Computed values

PBEsol gives monoclinic sodium scandium manganese arsenide (NaScMn4As4) in C2/m (-1% biaxial strain in the (010) plane) a longest distance from As to its first shell of neighbours of 2.998 Å and a strain normal to the (010) plane of 1.015 %.

PET-OMat-S (machine-learned potential) gives tetragonal indium gallium nitride (InGaN2) in P-4m2 (+5.4% shear strain between [110] and [001]) (remark: without LO-TO splitting) a highest zone-center phonon frequency of 592 cm⁻¹.

r2SCAN+rVV10 predicts that Ti4PtNi3Si4 in Pm (+2.4% biaxial strain in the (001) plane) (remark: doubtful: the average over energy may be far from the value at the Fermi level itself, and can even change the other way) has a density of states within about 0.4 eV of the Fermi level of 0.496 states/eV per atom.

PBEsol gives a two-dimensional (2D) nanosheet of BiSbSe2Te a mean in-plane Young's modulus of the sheet of 57.62 N/m.

MACE-MPA-0 (machine-learned potential) gives SnGe4O5 in I4/mmm (remark: doubtful: it relaxed to a cell whose proportions differ from the given one's by over 8%) a formation energy of -1.03 eV per atom.

PET-OMat-S+D3(BJ) (machine-learned potential) gives Ga4AlP2As3 in R3m a volume of 21.8 Å³ per atom.

AM05 gives a two-dimensional (2D) nanosheet of AsSbSTe2 (-1.5% biaxial strain in its plane) (remark: doubtful) an electron affinity of 4.63 eV.

PBE predicts that NaFeO2 in C2/m (+2.4% biaxial strain in the (100) plane, other dimensions held) has a net magnetic moment of 0.00 μB per atom. In experiments on unstrained NaFeO2 (R-3m), the saturation moment per atom is 1.25 μB (in a saturating field, pulsed-field magnetization to 25 T).

r²SCAN predicts that Cu3PS4 in Pc has a volume of 17.8 Å³ per atom. Measurements on Cu3PS4 (Pmn21) find a volume of 17.52 Å³/atom (diffraction).

PBE gives CoNiGeSi in Pmc21 (-3% uniaxial strain along [001]) a density of states within about 0.2 eV of the Fermi level of 0.292 states/eV per atom.

PBE+U predicts that rutile NiF2 in P4_2/mnm (+1.6% biaxial strain in the (001) plane) has a largest spin moment on one atom of 1.770 μB. When unstrained NiF2 (tetragonal, P42/mnm) is measured, the ordered moment is 2 μB (for Ni, 23 K).

LDA predicts that B2 TiRu in Pm-3m (at 1.5 GPa) has a density of states within about 0.2 eV of the Fermi level of 0.275 states/eV per atom, a mean Fermi velocity of 6.916 10⁵ m/s, a Drude plasma energy (mean over directions) of 5.242 eV and a resistivity times mean free path, ρλ (mean over directions) of 13.41 10⁻¹⁶ Ω m².

PBE predicts that Ta2NbC3 in P-3m1 (at 1.5 GPa) has a computed band gap of 0.00 eV.

revPBE gives hexagonal platinum titanium silicide (Pt6TiSi2) in P-6 (at 9 GPa) a density of states within about 0.2 eV of the Fermi level of 0.222 states/eV per atom.

r2SCAN+D3(BJ) gives trigonal Te in P3121 (remark: without LO-TO splitting) a highest zone-center phonon frequency of 138 cm⁻¹. In the lab, it shows a highest zone-centre phonon of 141 cm⁻¹ (Raman at room temperature).

PBEsol predicts that cubic Nb-In-Sn compound Nb6InSn in Pm-3 has a volume of 18.2 Å³ per atom.

LDA predicts that tetragonal calcium strontium tin oxide (CaSrSn2O6) in P4/mmm has a volume of 12.8 Å³ per atom.

PET-MAD-S 1.6 (machine-learned potential) predicts that cubic yttrium indium gallium carbide (Y6InGaC2) in Fm-3m has a formation energy of -0.68 eV per atom.

WC predicts that CdI2-type MgI2 in P-3m1 has a computed band gap of 3.45 eV.

PET-OMat-S (machine-learned potential) predicts that tetragonal Cs-Na-Au compound CsNaAu2 in P4/mmm has a lowest optical phonon at the zone centre (negative if imaginary) of 36.33 cm⁻¹.

LDA gives monoclinic hafnium titanium sulfide (Hf2TiS6) in C2/m a volume of 19.3 Å³ per atom.

PBEsol gives orthorhombic gallium aluminum antimonide (GaAl3Sb4) in Amm2 a lowest optical phonon at the zone centre (negative if imaginary) of 44.16 cm⁻¹.

PBEsol predicts that rhombohedral CSi13 in R3 has a formation energy of 0.05 eV per atom.

Stillinger-Weber (force field) predicts that trigonal Cd3HgSTe3 in P3m1 has a shear modulus (Hill average) of 21.27 GPa, a Young's modulus (Hill average) of 55.37 GPa, an elastic constant C11 of 76.12 GPa, an elastic constant C12 of 33.06 GPa, an elastic constant C13 of 29.78 GPa and an elastic constant C33 of 81.34 GPa.